DFT results

| Compound | Space group | Functional | Result | experiment |
|---|---|---|---|---|
| SrBaAsI | R3m, #160 | DD-RSH-CAM with spin-orbit coupling | calculated electronic band gap 2.4 eV | - |
| lithium silicide Li5Si | P6/mmm, #191 | HSE06 | calculated electronic band gap 0.0 eV | - |
| scandium tungsten rhenium boride ScW2Re3B4 | Pmmm, #47 | r2SCAN | calculated electronic band gap 0.0 eV | - |
| calcium beryllium phosphide CaBe2P2 | P-3m1, #164 | HSEsol | formation energy from the elements -0.8 eV per atom | - |
| barium lanthanum nitride Ba2LaN2 | P-3m1, #164 | vdW-DF-cx | magnetic moment per atom 0.0 μ_B/atom | - |
| lutetium silver fluoride Lu7Ag6F27 | P-6, #174 | HSE06 | calculated E_g^dir 4.59 eV; density 7.75 g/cm3; E_hull (compound itself excluded from the hull) 20 meV per atom | - |
| TaI3Br | Cm, #8 | r2SCAN+rVV10 | magnetic moment per atom 0.0 μ_B/atom | - |
| cesium potassium phosphide Cs2KP7 | Cm, #8 | r2SCAN+rVV10 | magnetic moment per atom 0.0 μ_B/atom | - |
| MoO3-II | - | r2SCAN+D4 | mean atomic volume 13 Å^3/atom | MoO3 (Pnma): volume 12.69 Å³/atom (diffraction) |
| Sc2RuGa | Fm-3m | PBE | formation energy from the elements -0.6 eV per atom | - |
| Eu9O8Cl2 | R-3m, #166 | PBE | density 7.40 g/cm3; E_hull (compound itself excluded from the hull) 59 meV per atom; atomisation energy per atom 5.06 eV per atom; density of states at the Fermi level 0.58 per eV per atom | - |
| NaGaGe | P63/mmc | r2SCAN | magnetic moment per atom 0.0 μ_B/atom | - |